Simulation summary

* antifluorite Mg2Sn: PBEsol (remark: without LO-TO splitting) top optical phonon 212 cm⁻¹ [experimental value: highest zone-centre phonon 221 cm⁻¹ (antifluorite, ceramic, 300 K, Raman spectroscopy)]
* YBiO4 (I41/amd): MACE-MPA-0 (machine-learned potential) elastic constant C44 34.40 GPa, Poisson's ratio (Hill average) 0.362, longitudinal speed of sound in a polycrystal 4.718 km/s, transverse speed of sound in a polycrystal 2.191 km/s, elastic Debye temperature 290.2 K
* TaNb2VO10 (Amm2): PBE theoretical smallest direct gap 1.969 eV
* CoAgCu2 (Pmm2), uniaxial strain ε = +1.6% along [001]: EAM (force field) energy relative to the unstrained cell 0.860 meV/atom, uniaxial stress, positive in tension 1.309 GPa
* 4H-SiC (P63mc), +1.2% isotropic strain within the (0001) plane: PBE static permittivity 10.6 [experimental value: unstrained SiC (4H, P63mc): static permittivity 9.7 (300 K)]
* MoTi (Pm-3m): SCAN density of states within about 0.2 eV of the Fermi level 1.700 states/eV per atom, mean Fermi velocity 4.339 10⁵ m/s, elastic constant C11 250.7 GPa, elastic constant C12 162.2 GPa, elastic constant C44 -7.58 GPa
* Ti2TaN3 (Immm): AM05 energy of formation -1.83 eV per atom
* HfSi2N4 (I-42d): PBEsol (remark: doubtful: it includes the strain energy of another functional's geometry) energy of formation -1.22 eV per atom